Calculated properties

HSE06 run on Mg2AsI (R3m, No. 160), (11-20) surface plane, 6.6 Å thick (remark: doubtful: the cell's symmetry or starting geometry may have kept it from a lower structure) finished: calculated smallest valence-to-conduction band gap at the same k-point = 2.004 eV
HSE06@PBE run on BiSbS3 (R3m, No. 160), nanosheet, 3 monolayers finished: calculated smallest valence-to-conduction band gap at the same k-point = 0.958 eV
PW91 run on Al2GaP2As (P3m1), (11-20) surface, 3.9 Å film finished: calculated smallest valence-to-conduction band gap at the same k-point = 2.132 eV
HSE06@PBE run on SnSi2 (Imm2), (010) surface, 12.3 Å film, hydrogen-capped finished: calculated smallest valence-to-conduction band gap at the same k-point = 1.157 eV
PBEsol run on PbHfO3 (Pnma), (001) surface, 8.7 Å film finished: calculated smallest valence-to-conduction band gap at the same k-point = 2.171 eV [experimental value: bulk PbHfO3 (perovskite, Pbam): band gap = 3.4 eV (optical measurement)]
RPBE run on GeSi3 (R3m), (11-20) surface, 7.8 Å film, hydrogen-capped finished: calculated smallest valence-to-conduction band gap at the same k-point = 1.249 eV
HSE06 run on In3PAsSb (Imm2, No. 44) finished: calculated smallest valence-to-conduction band gap at the same k-point = 0.432 eV
PBE run on HP3-silicon(IV) sulfide, (110) surface plane, 13.4 Å thick finished: calculated smallest valence-to-conduction band gap at the same k-point = 2.501 eV
GLLB-SC run on 3C-carborundum, (110) surface plane, hydrogen-terminated film, 12.3 Å thick finished: calculated smallest valence-to-conduction band gap at the same k-point = 3.168 eV [experimental value: bulk SiC (cubic, F-43m): smallest direct gap = 6.0 eV (300 K)]
WC run on Sr2TiSnO6 (I4/m, No. 87) finished: calculated smallest valence-to-conduction band gap at the same k-point = 2.948 eV
PBEsol run on Ge2NPO (Cc, No. 9), (010) surface plane, 12.4 Å thick finished: calculated smallest valence-to-conduction band gap at the same k-point = 1.343 eV
HSE06 run on galena (lead monosulfide), (110) surface plane, 8.5 Å thick finished: calculated smallest valence-to-conduction band gap at the same k-point = 2.144 eV [experimental value: bulk PbS (rocksalt, Fm-3m): smallest direct gap = 0.41 eV (300 K)]